Calculated properties

We ran r2SCAN meta-GGA on monoclinic Ga3InAlN5 [No. 8] (remark: doubtful) and found that its directionally averaged hole effective mass (harmonic mean) is 0.658 m0.

When zinc blende aluminum phosphide (-3% [110] uniaxial strain) is calculated with DFT (PBEsol) (remark: without LO-TO splitting), the top zone-centre optical mode is 447 cm⁻¹. When unstrained AlP (zincblende, F-43m) is measured, the zone-centre TO phonon is 439.4 cm⁻¹ (single crystal).

We ran DFT (PBE) on monoclinic MnFe3 [No. 12] (remark: doubtful) and found that its shortest Fe nearest-neighbour distance is 2.475 angstrom and its longest center-to-vertex distance in the Fe coordination polyhedron is 2.527 angstrom.

When orthorhombic antimony selenide (Sb2Se3) [No. 71] is calculated with PET-MAD-S 1.6 (machine-learned potential), the average volume per atom is 26.9 Å^3/atom. Experimentally, Sb2Se3 (Pnma) has a volume of 27.09 Å³/atom (diffraction).

We ran DFT (PBE) on trigonal GaIn2Sb2As [No. 156] and found that its calculated band gap Eg is 0.00 eV.

When orthorhombic Zn2SSe [No. 31] is calculated with PBE+D3(BJ), the average volume per atom is 21.1 Å^3/atom.

When tetragonal K2Zn6O7 [No. 136] (-2.4% (001) biaxial strain, out-of-plane dimension fixed) is calculated with r2SCAN meta-GGA, the mean in-plane stress σ∥ (positive = tensile) is -5.925 GPa.

When monoclinic TaNbW2 [No. 12] (C2/m site ordering, fraction of unlike pairs = 44%) is calculated with DFT (PBE), the average volume per atom is 17.1 Å^3/atom.